Simulation summary

| crystal | symmetry | case | experiment | functional | remark | result |
|---|---|---|---|---|---|---|
| NbZrO4 | No. 12 | - | - | r²SCAN+rVV10 | - | B0 183 GPa |
| CdAg2GeS4 | No. 31 | - | density 4.8334 g/cm³ (orthorhombic, Pmn2_1, X-ray density); CdAg2GeS4 (Pna21): band gap 2.32 eV (UV/vis/NIR diffuse reflectance) | HSE06 | - | computed direct band gap 1.77 eV; volumetric mass density 4.72 g/cm^3; energy relative to the most stable decomposition products -12 meV per atom |
| defect chalcopyrite In2ZnSe4 | - | - | - | r²SCAN+rVV10 | - | phononic thermal conductivity κph parallel to the crystallographic a axis at 300 K from the BTE at the r2SCAN level 4.74 W/(m K); lattice contribution to the thermal conductivity along b at 300 K (Boltzmann transport, r2SCAN meta-GGA) 4.74 W/(m K); c-axis κ_lat at 300 K from first-principles Boltzmann transport (r²SCAN) 5.14 W/(m K); cutoff MFP giving half of the total lattice thermal conductivity at 300 K by the BTE with the r2SCAN meta-GGA 68.5 nm; lattice contribution to the thermal conductivity at 300 K (directional average, single isotope per element, r2SCAN + BTE) 4.96 W/(m K); four-phonon scattering rate of heat-carrying phonons normalized to their total rate at 300 K (Boltzmann equation, r2SCAN functional) 10.1 % |
| zinc-blende CdSe | F-43m | - | CdSe (P63mc): volume 28.05 Å³/atom (diffraction) | r²SCAN | - | volume per atom 28.8 Å3/atom |
| YLa2O3 | No. 164 | - | - | r²SCAN | - | ΔEf -3.09 eV atom⁻¹ |
| BiSnIn | No. 109 | - | - | r²SCAN+rVV10, from the optical spectrum | - | intraband plasma energy ħω_p 1.75 eV |
| Mn3Ni2O8 | No. 12 | - | - | Boltzmann equation in r²SCAN+U+rVV10 | without scattering by spins | minimum over directions of the lattice thermal conductivity κl at 300 K from Boltzmann transport using r2SCAN with a Hubbard U correction 18.20 W/(m K); lattice thermal conductivity anisotropy κ_max/κ_min at 300 K (r2SCAN+U, BTE) 2.00; average κL at 300 K (r2SCAN+U+vdW) 30.04 W/(m K) |
| RhNb2Zr2 | No. 139 | - | - | PBEsol | - | ΔEf -0.35 eV atom⁻¹ |
| AlCa3As3 | No. 62 | - | - | HSE06 | - | largest eigenvalue of the κl tensor at 300 K (HSE06 + BTE) 3.48 W/(m K) |
| Ga2Ir2Na | No. 129 | - | - | Meep, on r²SCAN | - | contrast for dense lines and spaces on the mask 96.0 %; mask-induced best-focus difference between two pitches 10.8 nm |
| γ-Mg2SiO4 | - | - | - | HSE06 | - | magnetic moment 0.00 μB/atom |
| Y3Zr2Sb3 | P63/mcm | - | - | r²SCAN+rVV10 | - | ΔEf -1.05 eV atom⁻¹ |
| Ag3Pt (111) surface | No. 221 | - | - | r²SCAN | - | workfunction 4.68 eV |
| GaInTe3 | No. 9 | temperature: 300, mass of: In, mass: 69.7 | - | Boltzmann equation in r²SCAN, with In's mass set to 69.7 | - | wave-like tunneling fraction of the lattice thermal conductivity at 300 K from the Boltzmann transport equation in r2SCAN with the mass of one element altered 3.12 %; relative weight of four-phonon processes in the scattering of heat-conducting phonons at 300 K after changing the mass of one atomic species (r2SCAN Boltzmann transport) 17.9 %; phonon mean free path at 50% cumulative lattice thermal conductivity at 300 K (BTE, r2SCAN, one element's mass changed) 63.9 nm; r2SCAN phonon thermal conductivity in the a direction at 300 K from Boltzmann transport theory with one element's mass artificially altered 2.12 W/(m K); b-axis lattice thermal conductivity at 300 K (BTE, r2SCAN) with the atomic mass of one element changed 1.60 W/(m K); phonon thermal conductivity in the c direction at 300 K from the BTE with r2SCAN force constants and one element assigned a different mass 2.15 W/(m K) |
| Y5Al2O2 | Imma | - | - | r²SCAN | - | r2SCAN resistivity of a square wire of width 8 nm at 300 K, including any spin-orbit correction 105.3 μΩ cm; τ_Drude (300 K, r2SCAN, SOC-corrected where applicable) 9.7 fs; ρph(77 K) from Ziman's formula (r2SCAN, with any SOC correction) 23.76 μΩ cm; plasma frequency (r2SCAN, with any SOC correction) 2.01 eV; phonon-limited (1/ρ)(dρ/dT) at T = 300 K 0.357 % per K; resistivity anisotropy ρ_max/ρ_min (r2SCAN, with any spin-orbit correction) 2.23 |
| Al5Ni2Zr (114) surface | No. 139 | without spin polarization | - | r²SCAN+rVV10 | - | workfunction 4.54 eV |
| Ag2MgSnS4 | P-42m | - | - | r²SCAN+rVV10 | without LO-TO splitting | ω_max(Γ) 351 cm-1 |
| SnGa4O8 | No. 12 | - | - | AMSET without the carriers' screening of phonons (r²SCAN's bands fitted to HSE06's, with spin-orbit coupling) | - | fraction of electron scattering due to polar phonons in the pure crystal at 900 K 98 %; best-to-worst-axis S²σ ratio at 900 K from AMSET, at the electron concentration that maximizes the best-axis S²σ 1.2; AMSET power factor at 900 K and optimal electron doping along the most favourable axis 2.7 μW/(cm K²); AMSET n-type conductivity at 900 K for n = 10¹⁹ cm⁻³ 23 S/cm; AMSET-calculated mobility at 900 K for an electron concentration of 10¹⁹ cm⁻³ 15 cm²/Vs |
| Nb3Sr5O13 | No. 176 | - | - | HSE06, on the structure from r²SCAN, of the electrons alone, at long wavelengths | - | birefringence δ 0.012; index of refraction (n) 1.742 |
| Zn2TeSe | R3m | - | ZnSe0.5Te0.5 (alloy, F-43m): band gap 2.12 eV | HSE06 | - | computed energy band gap 1.51 eV |
| half-Heusler FeNbSb | - | - | - | HSE06 | - | computed direct band gap 2.12 eV |
| BiIn2La | No. 123 | - | - | r²SCAN+rVV10 | - | magnetic moment 0.00 μB/atom |
| In2SbTe | No. 123 | - | - | a learned potential, harmonic, on a structure that the potential relaxed and DFT didn't | - | lowest zone-center optical phonon frequency (MLIP, imaginary shown as negative) 31 cm-1; ω_max(Γ) (MLIP, no LO-TO splitting) 142 cm-1; lowest phonon frequency at cell-doubling wavevectors from a machine-learning potential (negative if imaginary) 29 cm-1; imaginary soft-mode frequency from an ML potential (most negative value, 0 if none) 0 cm-1; maximum phonon frequency (machine-learning potential) 142 cm-1; average phonon frequency from a machine-learning interatomic potential 88 cm-1 |
| SrRuSi2 | P21/m | (102) surface | - | r²SCAN | - | workfunction 3.58 eV |